Crystal & Symmetry & System & Method & Remark & Result & measured \\
\hline
KLuIn₂Br₆ & R3, #146 & - & r²SCAN & - & calculated density 4.117 g/cm³; average nearest-neighbor distance 2.898 Å; unit-cell edge length a 8.100 Å; average distance from the Lu site to its 6 nearest neighbors 2.751 Å & - \\
NiCu₂ & I4/mmm, #139 & - & r²SCAN & - & calculated density 9.319 g/cm³; average nearest-neighbor distance 2.482 Å; unit-cell edge length a 2.501 Å; unit-cell edge length c 10.58 Å; average distance from the Cu site to its 12 nearest neighbors 2.504 Å & - \\
CdPbSnSe₃ & P3m1, #156 & - & PBEsol & - & calculated density 7.278 g/cm³; average nearest-neighbor distance 2.916 Å; unit-cell edge length a 4.186 Å; unit-cell edge length c 10.15 Å; average distance from the Cd site to its 6 nearest neighbors 2.850 Å & - \\
YLiSSe & Cmm2, #35 & - & HSE06 & - & calculated density 3.821 g/cm³; average nearest-neighbor distance 2.612 Å; unit-cell edge length a 9.094 Å; b-axis lattice constant 9.704 Å; unit-cell edge length c 4.075 Å; average distance from the Li site to its 4 nearest neighbors 2.589 Å & - \\
SnHf2SiO8 & Immm & - & r²SCAN & - & calculated density 7.850 g/cm³; average nearest-neighbor distance 1.904 Å; unit-cell edge length a 6.158 Å; b-axis lattice constant 6.587 Å; unit-cell edge length c 6.589 Å; average distance from the Hf site to its 6 nearest neighbors 2.064 Å & - \\
TiNbMoCu₅ & P4/mmm, #123 & - & r²SCAN & - & calculated density 8.586 g/cm³; average nearest-neighbor distance 2.602 Å; unit-cell edge length a 3.783 Å; unit-cell edge length c 7.491 Å; average distance from the Cu site to its 12 nearest neighbors 2.656 Å & - \\
In2Ga3Sb5 & Imm2 & - & r²SCAN & - & calculated density 5.563 g/cm³; average nearest-neighbor distance 2.688 Å; unit-cell edge length a 4.455 Å; b-axis lattice constant 22.33 Å; unit-cell edge length c 6.289 Å; average distance from the Sb site to its 4 nearest neighbors 2.731 Å & - \\
Pb3Sc4O9 & R-3 & - & HSE06 & - & calculated density 7.099 g/cm³; average nearest-neighbor distance 2.164 Å; unit-cell edge length a 5.716 Å; unit-cell edge length c 23.45 Å; Pb-site bond distance averaged over the first neighbor shell 2.789 Å & - \\
PdFe₈ & I4/mmm, #139 & - & r²SCAN & - & calculated density 8.370 g/cm³; average nearest-neighbor distance 2.464 Å; unit-cell edge length a 8.709 Å; unit-cell edge length c 2.894 Å; average distance from the Fe site to its 12 nearest neighbors 2.628 Å & - \\
Ga₄AlP₄As & I4̄m2, #119 & - & r²SCAN & - & calculated density 4.031 g/cm³; average nearest-neighbor distance 2.375 Å; unit-cell edge length a 3.890 Å; unit-cell edge length c 27.48 Å; average distance from the Ga site to its 4 nearest neighbors 2.384 Å & - \\
MnCo3 & Pm-3m & - & r²SCAN & - & calculated density 8.195 g/cm³; average nearest-neighbor distance 2.551 Å; unit-cell edge length a 3.608 Å; average distance from the Co site to its 12 nearest neighbors 2.551 Å & - \\
Ca₂HgSSe₂ & Cmc2₁, #36 & - & r²SCAN & - & calculated density 4.390 g/cm³; average nearest-neighbor distance 2.653 Å; unit-cell edge length a 14.45 Å; b-axis lattice constant 8.244 Å; unit-cell edge length c 5.979 Å; average distance from the Ca site to its 4 nearest neighbors 2.870 Å & - \\
TiAs2 & P6422 & - & PBEsol & - & calculated density 6.850 g/cm³; average nearest-neighbor distance 2.661 Å; unit-cell edge length a 4.968 Å; unit-cell edge length c 6.726 Å; average distance from the Ti site to its 10 nearest neighbors 2.786 Å & - \\
AgSnGaF6 & P312 & at 20 GPa & r²SCAN & - & calculated density 6.381 g/cm³; average nearest-neighbor distance 1.955 Å; shortest Sn–neighbor distance in the first coordination shell 2.270 Å; longest Sn bond length in the first coordination shell 2.270 Å; relative volume change -21.40 % & - \\
MnP-type CoAs & - & - & r²SCAN & - & calculated density 8.481 g/cm³; average nearest-neighbor distance 2.282 Å; unit-cell edge length a 5.269 Å; b-axis lattice constant 3.441 Å; unit-cell edge length c 5.782 Å; mean interatomic distance between cobalt and its 10 nearest neighbouring atoms 2.549 Å & density = 8.22 g/cm³ (300 K), a = 5.286, b = 3.488, c = 5.867 Å (diffraction, on the paper's own axes) \\
Hf₃ZrS₈ & P2/m, #10 & - & HSE06 & - & calculated density 5.532 g/cm³; average nearest-neighbor distance 2.507 Å; unit-cell edge length a 6.223 Å; b-axis lattice constant 3.686 Å; unit-cell edge length c 11.56 Å; β (conventional cell) 90.03 deg & - \\
Ga₂AlSb₃ & P31m, #157 & - & r²SCAN & - & calculated density 5.067 g/cm³; average nearest-neighbor distance 2.656 Å; unit-cell edge length a 7.504 Å; unit-cell edge length c 7.146 Å; average distance from the Sb site to its 4 nearest neighbors 2.662 Å & - \\
NbVB₄ & Pmma, #51 & 2 + 2 superlattice & r²SCAN & - & calculated density 6.048 g/cm³; average nearest-neighbor distance 1.936 Å; unit-cell edge length a 5.284 Å; b-axis lattice constant 3.189 Å; unit-cell edge length c 6.096 Å; mean interatomic distance between niobium and its 12 nearest neighbouring atoms 2.391 Å & - \\
Rb2SnZn2Te4 & C2/m & - & HSE06 & - & calculated density 4.934 g/cm³; average nearest-neighbor distance 2.949 Å; unit-cell edge length a 16.95 Å; b-axis lattice constant 4.502 Å; unit-cell edge length c 8.717 Å; β (conventional cell) 109.6 deg & - \\
BiGaO3 & R3c & - & r²SCAN & - & calculated density 8.926 g/cm³; average nearest-neighbor distance 2.009 Å; unit-cell edge length a 5.536 Å; unit-cell edge length c 13.74 Å; average distance from the Ga site to its 6 nearest neighbors 2.010 Å & - \\
3R-Ta2CS2 & R-3m & - & r²SCAN+D3(BJ) & - & calculated density 9.199 g/cm³; average nearest-neighbor distance 2.328 Å; unit-cell edge length a 3.273 Å; unit-cell edge length c 25.56 Å; average distance from the S site to its 3 nearest neighbors 2.478 Å & a = 3.276, c = 25.62 Å (3-layer polytype, powder) \\
Na₂HOCl & P2₁/m, #11 & - & r²SCAN & - & calculated density 2.170 g/cm³; average nearest-neighbor distance 1.855 Å; b-axis lattice constant 3.634 Å; unit-cell edge length c 7.265 Å; mean interatomic distance between chlorine and its 2 nearest neighbouring atoms 2.705 Å & - \\
Ag₂HfZn₃ & P4/mmm, #123 & - & r²SCAN & - & calculated density 10.06 g/cm³; average nearest-neighbor distance 2.751 Å; unit-cell edge length a 3.035 Å; unit-cell edge length c 10.59 Å; average distance from the Ag site to its 14 nearest neighbors 2.927 Å & - \\
L12 CrPd3 & Pm-3m & -0.5% uniaxial strain along [001] & r²SCAN & - & calculated density 10.45 g/cm³; average nearest-neighbor distance 2.749 Å; shortest Pd–neighbor distance in the first coordination shell 2.749 Å; longest Pd bond length in the first coordination shell 2.759 Å; mean ε_trans 0.204 % & - \\
TiRuTe & F4̄3m, #216 & - & r²SCAN & - & calculated density 8.069 g/cm³; average nearest-neighbor distance 2.644 Å; unit-cell edge length a 6.106 Å; average distance from the Ti site to its 4 nearest neighbors 2.644 Å & - \\
BaCaCu2Ag2 & P-3m1 & - & r²SCAN & - & calculated density 5.984 g/cm³; average nearest-neighbor distance 2.859 Å; unit-cell edge length a 4.556 Å; unit-cell edge length c 8.032 Å; average distance from the Cu site to its 10 nearest neighbors 3.108 Å & - \\
NbW₃CN₃ & Pmm2, #25 & - & r²SCAN & - & calculated density 13.96 g/cm³; average nearest-neighbor distance 2.186 Å; unit-cell edge length a 2.848 Å; b-axis lattice constant 2.902 Å; unit-cell edge length c 10.05 Å; average distance from the Nb site to its 6 nearest neighbors 2.220 Å & - \\
Hf2ZrN4 & C2/m & - & r²SCAN & - & calculated density 8.988 g/cm³; average nearest-neighbor distance 2.160 Å; unit-cell edge length a 10.66 Å; b-axis lattice constant 3.218 Å; unit-cell edge length c 5.629 Å; β (conventional cell) 105.3 deg & - \\
Mg₃HgSe₄ & P4̄3m, #215 & - & r²SCAN & - & calculated density 4.534 g/cm³; average nearest-neighbor distance 2.585 Å; unit-cell edge length a 5.999 Å; mean interatomic distance between magnesium and its 4 nearest neighbouring atoms 2.571 Å; mean interatomic distance between mercury and its 4 nearest neighbouring atoms 2.682 Å & - \\
WNi3Cd2 & P4/mmm & - & r²SCAN & - & calculated density 11.50 g/cm³; average nearest-neighbor distance 2.648 Å; unit-cell edge length a 2.772 Å; average distance from the Cd site to its 12 nearest neighbors 2.743 Å & - \\
Mn2SnTe4 & Cmmm & - & r²SCAN & not the ground state & calculated density 6.172 g/cm³; average nearest-neighbor distance 2.922 Å; unit-cell edge length a 8.296 Å; b-axis lattice constant 11.69 Å; unit-cell edge length c 4.099 Å; Te-site bond distance averaged over the first neighbor shell 2.928 Å & - \\
Sc₂InYN₄ & P2/m, #10 & - & PBEsol & - & calculated density 5.900 g/cm³; average nearest-neighbor distance 2.272 Å; unit-cell edge length a 5.620 Å; b-axis lattice constant 3.273 Å; unit-cell edge length c 5.688 Å; β (conventional cell) 109.9 deg & - \\